[PBEsol] monoclinic Na2S2O7 in C2: ρ = 2.45 g/cc [lab value: Na2S2O7 (P-1): density 2.658 g/cm³ (298 K)]
[r²SCAN+D4] (SOCl2)(PO2Cl3) in P1: atomic volume = 23.1 Å3/atom
[r²SCAN] cubic Ta3Re in Fm-3m: atomic volume = 16.9 Å3/atom
[PBE] orthorhombic PdSn4 in Ccce: magnetic moment per atom = 0.00 Bohr magnetons per atom
[r²SCAN] tetragonal BaMnO4 in I4_1/amd: formation enthalpy = -2.15 eV per atom [lab value: BaMnO4 (Pnma): formation enthalpy -1225.9 kJ/mol (single crystal, 298 K)]
[the Bethe-Salpeter equation (on r²SCAN's bands)] alpha-Al2O3, gap: HSE06: lowest singlet exciton binding energy from the Bethe–Salpeter equation = 0.510 eV, splitting between the lowest singlet and the lowest bright exciton = 0.000 meV, first bright exciton's total oscillator strength = 2.18 per nm³, f_osc (first bright exciton, optimal polarization) = 6.5 per nm³ [lab value: exciton binding 0.13 eV (from a model of the critical points, by vacuum ultraviolet spectroscopy)]
[r²SCAN+rVV10] triclinic SeOCl2 in P-1: ρ = 2.86 g/cc, signed distance to the hull of all other phases (positive above) = 8 meV/atom, atomisation energy per atom = 2.64 eV per atom
[r²SCAN] MgAuGa in P4/nmm: atomic volume = 18.4 Å3/atom [lab value: MgAuGa (P-62m): volume 17.62 Å³/atom (296 K, diffraction)]